First-principles data

Au<sub>2</sub>K (space group I4/mmm) by PBE => average volume per atom 28.3 Å³/atom [experimental value: Au2K (P63/mmc): volume 22.34 Å³/atom (diffraction)]
AlHfF7 (space group P21) by TASK => computed energy band gap 8.41 eV
bismuth manganite (space group C2/c) by r2SCAN+U => maximum local magnetic moment 3.42 μB, J<sub>s</sub> 0.75 T, FM stabilisation energy against the most favourable competing order 28.9 meV per magnetic atom [experimental value: saturation moment per atom 0.72 μB (monoclinic distorted perovskite, ceramic, 5 K, magnetometry); BiMnO3 (monoclinic perovskite, C2): ordered moment 3.2 μB (for Mn, 20 K, neutron powder diffraction)]
Fe<sub>2</sub>KO<sub>3</sub> (space group P2<sub>1</sub>/m) by r2SCAN+U => density 4.64 g/cm³